Calculations on A15 Nb3Rh (ε_biax = +2% in the (111) plane, all other strains zero) with r²SCAN yield an electronic density of states near the Fermi level (within about 0.2 eV) of 0.654 states/eV per atom, an energy relative to the unstrained structure of 19.02 meV per atom and a mean biaxial stress (tension positive) of 8.566 GPa. Calculations on Au1 La2 Li1 O2 Se2 [P-4m2, no. 115] with SevenNet-0 (machine-learned potential) yield an E_form of -2.18 eV per atom. Calculations on BP [Fm-3m] with rSCAN (remark: doubtful: it includes the strain energy of another functional's geometry) yield an energy difference ΔE with respect to the zincblende phase of 1195 meV per atom. With LDA, we obtain for B20 ReSi a cell volume per atom of 13.3 Å³/atom. In experiments on it, the volume is 13.61 Å³/atom (diffraction). Calculations on Al1 As1 B3 P3 [Amm2, no. 38] (under 3 GPa) with HSE12 yield a calculated minimum direct band gap of 1.014 eV. Calculations on Ge1 Se1 Sn1 Te1 [Cm, no. 8] with LDA yield a calculated Eg of 0.26 eV. With GGA-PBEsol, we obtain for In1 Nb1 Sc1 [I4mm, no. 107] an E_form of -0.05 eV per atom. With rVV10, we obtain for Mo1 Re1 S3 Te1 [P3m1, no. 156] a bulk modulus B0 of 53 GPa. With LDA, we obtain for V2TiS5Te [P3m1] a net magnetic moment μ of 0.15 μB/atom. With LAK, we obtain for NbWVC3 [Amm2] a cell volume per atom of 10.7 Å³/atom. Calculations on Hg2 Mg1 Pb1 S4 [I-42m, no. 121] with HISS yield a CBM effective mass of 0.33 m_e. Calculations on stannite Cu2CdSiTe4 [I-42m, no. 121] ((001) plane strained biaxially by +1.5%) with GW (G0W0@PBEsol) yield a calculated Eg of 0.78 eV. With r²SCAN, we obtain for Al4 Pt4 Ta1 V3 [P-43m, no. 215] (remark: doubtful: the gap is so narrow that the bands may be inverted) a CBM effective mass of 0.19 m_e. With HSE, we obtain for Ag2 Cd1 Hf1 Se2 Te2 [Fmm2, no. 42] a lowest zone-center optical phonon frequency (negative if imaginary) of 30.91 1/cm. With r²SCAN, we obtain for Ba1 Fe1 P2 Rh1 [I-4m2, no. 119] (ε_[001] = -0.5%, uniaxial) an electronic density of states near the Fermi level (within about 0.2 eV) of 0.362 states/eV per atom. With GGA-PBEsol, we obtain for Cu1 Sr1 [R-3m, no. 166] (ε_[0001] = -2%, uniaxial) an electronic density of states near the Fermi level (within about 0.2 eV) of 0.563 states/eV per atom, a Fermi velocity averaged over the Fermi surface of 4.723 10⁵ m/s, an energy relative to the unstrained structure of 1.297 meV per atom and a uniaxial stress σ (positive in tension) of -0.649 GPa. With GGA-PBEsol, we obtain for ordered Ta0.25Nb0.75 [P2/m, no. 10] a cell volume per atom of 17.6 Å³/atom. With HSE, we obtain for In2 Se1 [P-3m1, no. 164] ((11-20) plane strained biaxially by -0.5%) a lowest zone-center optical phonon frequency (negative if imaginary) of 78.55 1/cm. Calculations on N2 Nb2 Ru1 Ti1 [Imm2, no. 44] with GGA-PBEsol (remark: without LO-TO splitting) yield an ω_max(Γ) of 637 1/cm. Calculations on Ag1 Cu1 Se4 Si1 Zn1 [I-4, no. 82] with HSE yield a calculated minimum direct band gap of 1.469 eV. With GGA-PBEsol, we obtain for Al3 C1 Ni8 [P422, no. 89] a calculated Eg of 0.00 eV. With PET-OMat-S (machine-learned potential), we obtain for Ni1 Ti2 V3 [R-3m, no. 166] (remark: without LO-TO splitting) an ω_max(Γ) of 361 1/cm. With BEEF-vdW, we obtain for Cu1 Mn2 Y1 [R3m, no. 160] (with the lattice vectors of YMn2Zn) a net magnetic moment μ of 0.00 μB/atom. With PET-OMat-S (machine-learned potential), we obtain for C5 Nb1 Si3 Ta1 [P3m1, no. 156] (under 4.5 GPa) a cell volume per atom of 11.8 Å³/atom. Calculations on Ag1 La5 S8 [I-4, no. 82] with r²SCAN yield a lowest zone-center optical phonon frequency (negative if imaginary) of 17.40 1/cm, an average ε∞ of 7.367, a n_avg (long-wavelength limit, mean over directions) of 2.714 and a ne − no of -0.019. With HSE, we obtain for Ag1 Pt1 W1 [P4/nmm, no. 129] a lowest zone-center optical phonon frequency (negative if imaginary) of 38.33 1/cm. Calculations on chalcopyrite BeCN2 with AFQMC yield a cohesive energy of 5.665 eV per atom. Calculations on Al1 Fe8 [I4/mmm, no. 139] with PET-OMat-S (machine-learned potential) (remark: without LO-TO splitting) yield an ω_max(Γ) of 330 1/cm. Calculations on Sc2MoAl2Ga [C2/m] (+1.8% shear strain between [010] and [100]) with r²SCAN (remark: without LO-TO splitting) yield an ω_max(Γ) of 428 1/cm. Calculations on Fe1 Pt8 Ru3 [C2/m, no. 12] with GGA-PBEsol (remark: not the ground state) yield an E_form of -0.05 eV per atom. With optB88-vdW, we obtain for Fr1 H1 Pt1 [Cmcm, no. 63] (remark: doubtful) a directionally averaged hole effective mass (harmonic mean) of 0.707 m_e. Calculations on Br6 La1 Na1 Sr1 [P3, no. 143] with GGA-PBEsol yield a cell volume per atom of 28.2 Å³/atom.